DFT results

Formula & Symmetry & System & Theory & Remark & Result & experiment \\
\hline
NiZrF6 & Fm-3m & indium incorporated on the nickel sublattice, site fraction 1/4 & PBEsol+U & doubtful: the moment doesn't fit the electron count, so bands are partly filled on this k-mesh & total spin magnetic moment of the cell 5.519 μB; max. atomic spin moment m_s 1.703 μB & - \\
PbCdTe2 & R-3m & - & SevenNet-0 (machine-learned potential) & - & ΔH_f -0.4 eV/atom & - \\
HgZnS2 & P3m1 & - & AM05 & - & calculated VBM–CBM gap 0.7 eV & - \\
rhombohedral Bi (11-20) & R-3m & d_slab = 4.6 Å & LDA & - & work function 4.3 eV & Bi (R-3m): work function 4.22 eV (photoelectric) \\
Sn6GeSi5 & P1 & - & r²SCAN & - & a-axis lattice constant 4.236 Å; lattice constant b 7.408 Å; cell length c 11.28 Å & - \\
zinc-blende AlP (110) & - & d_slab = 9.7 Å & GGA-PBEsol & - & mean nearest-neighbour (NN) spacing 2.346 Å; geometric slab thickness excluding atomic radii 8.111 Å; separation of the closest pair of atoms 2.323 Å & - \\
SnGeS4 & I4_1/a & isolated sheet, 2-layer slab & LDA & - & electron affinity 4.8 eV & - \\
Sb2Se3 & Pnma & isolated sheet, 2-layer slab & HSE06@PBE & - & electron affinity 4.0 eV & Sb2Se3 (Pnma): electron affinity 4.15 eV \\
NaLaHfZrO6 & Cm & - & mBJ & doubtful & harmonic average of the effective mass of holes over crystal directions 2.232 m_0 & - \\
Hf2TaTiSi8 & Pm & - & PET-MAD-S 1.6 (machine-learned potential) & - & G_H 95.35 GPa; Young's modulus (Voigt–Reuss–Hill average) 232.3 GPa; frequency of the highest optical mode at Γ in the computed cell 447.8 cm-1; energy relative to the composition-weighted average of HfTiSi4 and HfTaSi4 in their P21/m forms -2.487 meV/atom & - \\
BaRu2P2 (101) & I4/mmm & d_slab = 7.6 Å & GGA-PBEsol & - & calculated VBM–CBM gap 0.0 eV & - \\
ScAl3O6 & R3 & neutral vacant aluminum site (site 3 of 3), 40-atom supercell, elemental reference states & GGA-PBEsol & - & ΔE_f 11.9 eV & - \\
TiVSi4 & Amm2 & (010) surface, 3.5 Å film & revPBE & - & surface energy 2.0 J m⁻² & - \\
GeCrTe3 & R-3 & isolated sheet, layer number N = 1 & WC & - & max. atomic spin moment m_s 3.158 μB & - \\
α-Si3N4 & - & oxygen incorporated on the nitrogen sublattice (site 2 of 4), site fraction 1/16 & LDA & - & a-axis lattice constant 7.784 Å; cell length c 5.582 Å; average distance from the dopant site to its 3 nearest neighbors 1.804 Å; atomic volume change ΔΩ/Ω_0 1.263 % & - \\
SrPbO3 & Imma & - & GGA-PBEsol & doubtful & harmonic average of the effective mass of holes over crystal directions 0.769 m_0 & - \\
ZrTiSi4 (110) & F222 & d_slab = 4.3 Å & GGA-PBE & - & mean nearest-neighbour (NN) spacing 2.479 Å; geometric slab thickness excluding atomic radii 3.061 Å; separation of the closest pair of atoms 2.403 Å & - \\
In3Ga2As3Sb2 & Cm & neutral vacant indium site (next to 1 As and 3 Sb), cell size N_atoms = 30 & PBEsol+D3 & doubtful & total spin magnetic moment of the cell 0.946 μB & - \\
Al2PAs & Pmn2_1 & - & LDA & doubtful & effective mass of electrons 0.32 m_0 & - \\
AlAs & - & (110) slab, thickness of about 12 Å, with substitution of the outermost As by Sb & PBE0@PBE & - & IP 5.5 eV & - \\
Sc2BC2 & - & (110) slab, thickness of about 9 Å, with substitution of the outermost Sc by Ga & GGA-PBEsol & - & calculated VBM–CBM gap 0.0 eV & - \\
SnSi3Ge4 & R3m & neutral vacant germanium site (site 3 of 4), 32-atom supercell, elemental reference states & LDA & doubtful: it includes the strain energy of another functional's geometry & ΔE_f 2.5 eV & - \\
ZrSn2S6 & - & sheet & r²SCAN & - & electron affinity 5.6 eV & - \\
YNbO4 & P21 & - & MACE-MPA-0 (machine-learned potential) & - & average volume per atom 13 Å^3/atom & YNbO4 (C2/c): volume 12.36 Å³/atom (diffraction) \\
InSbSeTe2 & R3m & sheet, 2 layers & r2SCAN+D3(BJ) & - & effective mass of electrons 0.30 m_0 & - \\
TiB (001) & Pnma & d_slab = 4.5 Å & GGA-PBE & doubtful: it includes the strain energy of another functional's geometry & surface energy 3.0 J m⁻² & - \\
NbMoN2 & P-6m2 & tungsten incorporated on the niobium sublattice, site fraction 1/8 & r2SCAN+SOC & - & density of electronic states g(E) within roughly 0.4 eV on either side of the Fermi level 0.420 states/eV per atom & - \\
Hf2TiNbO8 & I-4m2 & - & MACE-MPA-0 (machine-learned potential) & - & G_H 71.75 GPa; Young's modulus (Voigt–Reuss–Hill average) 196.8 GPa; frequency of the highest optical mode at Γ in the computed cell 664.7 cm-1; Hill-averaged Poisson ratio 0.371; polycrystalline P-wave velocity 6.519 km s⁻¹; aggregate shear-wave velocity V_S 2.951 km s⁻¹ & - \\
RbKNiF6 & F-43m & - & GGA-PBEsol & - & average volume per atom 16 Å^3/atom & - \\
HfTiO4 (001) & P2_1 & d_slab = 10.1 Å & MS2 & - & electron affinity 1.6 eV & - \\
Cs2PbSnBr5Cl & Amm2 & - & PET-OMAD-S (machine-learned potential) & doubtful: the cell and its end members may not have kept one structure & energy relative to the composition-weighted average of Cs2PbSnBr6 and Cs2PbSnCl6 in their P4/mmm forms 0.196 meV/atom & - \\
wurtzite GaAs & P63mc & (10-10) surface, 10.4 Å film & PET-OMAD-S (machine-learned potential) & - & surface energy 0.6 J m⁻² & GaAs (F-43m): surface energy 0.76 J/m² ((110) face, fracture surface energy) \\